crystal; space group; system; theory; remark; result; lab value
YTaSe4 (yttrium tantalum selenide); P-6m2; -; PET-OMat-S (machine-learned potential); doubtful: it includes the strain energy of another functional's geometry; formation energy per atom -0.90 eV per atom; -
Ca2CuO2Cl2; I4/mmm; +2.4% biaxial strain in the (001) plane; PBEsol; -; "cell parameter a 3.921 Å; cell length c 14.52 Å; mass per unit volume 3.668 g/cm^3; mean nearest-neighbour distance 2.320 Å; minimum distance from O to its nearest neighbors 1.961 Å; maximum first-shell bond length around oxygen 1.961 Å"; unstrained Ca2CuO2Cl2 (tetragonal K2NiF4-type, I4/mmm): a = 3.867, c = 15.041 Å (300 K, diffraction)
cubic WC; -; -; PBEsol; -; "density of states at the Fermi energy 0.556 states/eV per atom; relative energy E_rel vs. the WC-type polymorph 453.7 meV/atom"; -
PbSrTi2O6 (lead strontium titanium oxide); P4/mmm; -; r2SCAN; -; theoretical minimum vertical band gap 2.444 eV; -
intermetallic TiCo; Pm-3m; ε_biax = -1.5% in the (001) plane; PBEsol; not the ground state; "mass per unit volume 7.057 g/cm^3; mean nearest-neighbour distance 2.537 Å; minimum distance from Ti to its nearest neighbors 2.537 Å; maximum first-shell bond length around titanium 2.537 Å; ε⊥ (normal to the (001) plane) 2.263 %"; -
rock-salt ZrN; Fm-3m; -; PBEsol; -; "density of states N(E) averaged over approximately EF ± 0.2 eV 0.323 states/eV per atom; mean Fermi speed 10.43 10⁵ m/s; Hill shear modulus 165.1 GPa; Young's modulus (Voigt–Reuss–Hill average) 411.8 GPa; single-crystal elastic constant C11 598.2 GPa; single-crystal elastic constant C12 108.2 GPa"; shear modulus = 153 GPa (rock salt, average shear modulus), Young's modulus = 510 GPa (fcc), C11 = 471 GPa (rock salt), C12 = 88 GPa (rock salt)
intermetallic TiTa; Pmmn; -; CHGNet 0.3.0 (machine-learned potential); -; V/N 17.8 A^3/atom; -
intermetallic W3Re; Pm-3n; ε_biax = -1.5% in the (001) plane; PBEsol; -; V/N 15.3 A^3/atom; -